CrAu₄ (I4/m, #87)
functional: r2SCAN meta-GGA
E_f: -0.08 eV/atom

BaMnSiO4 (P63)
functional: DFT (PBE)
E_f: -2.50 eV/atom

Ca₂GdRuO₆ (C2/m, #12)
functional: r2SCAN meta-GGA
E_f: -2.65 eV/atom

Y₄Os₃Ga₅ (P-1, #2)
functional: r2SCAN meta-GGA
E_f: -0.53 eV/atom

AgBiSnSe₃ (P3m1, #156)
functional: HSEsol
E_f: -0.34 eV/atom

C15 ScIr2 (Fd-3m)
functional: DFT (PBE)
E_f: -0.74 eV/atom
expt.: formation enthalpy = -0.687 eV per atom (by direct synthesis calorimetry)

HoMgCu₂Al₂ (C222₁, #20)
functional: r2SCAN meta-GGA
E_f: -0.32 eV/atom

Tl₂CaPb₂Cu₂O₈ (I4/mmm, #139)
functional: r2SCAN meta-GGA
E_f: -1.17 eV/atom

Hg₃SO₄ (P-1, #2)
functional: r2SCAN+D4
E_f: -0.93 eV/atom

CsH (cesium hydride) (Cmcm, #63)
functional: r2SCAN meta-GGA
E_f: -0.24 eV/atom
expt.: CsH (fcc, Fm-3m): formation enthalpy = -54.21 kJ/mol

HfNi (Pnma, #62)
functional: r2SCAN meta-GGA
E_f: -0.49 eV/atom
expt.: HfNi (Cmcm): formation enthalpy = -96.6 kJ/mol (298 K, direct synthesis calorimetry)

TiCo₃Si₂ (P6/mmm, #191)
functional: r2SCAN meta-GGA
E_f: -0.42 eV/atom

Ba6La2Au3 (R-3m)
functional: DFT (PBEsol)
E_f: -0.31 eV/atom

ScCrS3 (R-3)
functional: r2SCAN meta-GGA
E_f: -1.55 eV/atom

Ba₂ZrO₄ (P4/mmm, #123)
functional: r2SCAN+rVV10
E_f: -3.43 eV/atom

Cs₂KTiF₆ (I4/mmm, #139)
functional: HSE06 hybrid DFT
E_f: -3.26 eV/atom